Simulation summary

Ga2AlN3 [I-4m2, No. 119]
functional: vdW-DF-cx
calculated band gap E_g: 2.40 eV
measured: Ga2AlN3 (alloy, P63mc): band gap = 4.09 eV (film, photoluminescence peak)

marinite Li2FeS2O8
functional: r²SCAN
highest spin moment of any atom: 3.680 μB
measured: ordered moment = 3.23 μB (for Fe, 1.85 K, neutron powder diffraction)

MgSnO3 [R32, No. 155]
functional: rigid-ion Morse (force field)
remark: without LO-TO splitting
highest phonon wavenumber at q = 0 (without LO–TO splitting): 765 1/cm

Si2GeSn [P-4m2], -2% uniaxial strain along [001]
functional: GFN1-xTB (tight binding)
strain energy: 1.641 meV atom⁻¹
σ_uniaxial (tensile > 0): -1.055 GPa